First-principles data

Q: What does PBE+U give for NaFeSn₂F₁₁ [No. 12]?
A: The net magnetization is 0.27 μB per atom.

Task: estimate the PET-MAD-S 1.6 (machine-learned potential) result for NbMoN₂ [No. 164] (-1.2% isotropic strain within the (101̄0) plane).
Answer: energy difference ΔE with respect to the unstrained lattice 5.857 meV per atom and mean biaxial stress (tension positive) -7.362 GPa

Q: What does HSE06 give for Zr₂PbSiO₈ [No. 82]?
A: The calculated smallest valence-to-conduction band gap at the same k-point is 3.573 eV.

Task: estimate the PBE+U result for HfGeO₄ [No. 115].
Answer: cell volume per atom 10.9 A^3/atom
Experimentally, HfGeO4 (I41/a) has a volume of 10.34 Å³/atom (diffraction).